[DFT-HSE06] Cs2GeF6 (space group P-3m1): volume per atom = 19.1 Å^3/atom [lab value: Cs2GeF6 (Fm-3m): volume 20.18 Å³/atom (diffraction)]
[DFT-PBE] Gd₃CHSe₂ (space group P6₃/mmc): largest atom-resolved magnetic moment = 6.89 μB, net magnetization = 0.60 T, E(lowest non-FM order) − E(FM) = -2 meV per magnetic atom
[r2SCAN+rVV10] NaLu2TaO6 (space group R3): D_calc = 8.49 g/cc, energy relative to the most stable decomposition products = 60 meV per atom, atomization energy per atom = 6.94 eV/atom
[DFT-HSE06] CsPbBiBr6 (space group P21/m): calculated E_gap = 3.39 eV
[DFT-r2SCAN] Al₂Ru₃Ce (space group P3̄m1): magnetic moment = 0.00 μ_B/atom
[DFT-r2SCAN] AlV2S4 (space group I41md): volume per atom = 18.1 Å^3/atom
[r2SCAN+rVV10] ZrCuCsS₃ (space group Cmcm): volume per atom = 23.6 Å^3/atom
[DFT-r2SCAN] AlMnAu₂ (space group Fm3̄m): largest atom-resolved magnetic moment = 4.10 μB, net magnetization = 0.75 T, magnitude of the spin polarisation of the Fermi-level density of states = 31 %, E(lowest non-FM order) − E(FM) = 5 meV per magnetic atom [lab value: saturation magnetisation 0.406 T (0 K)]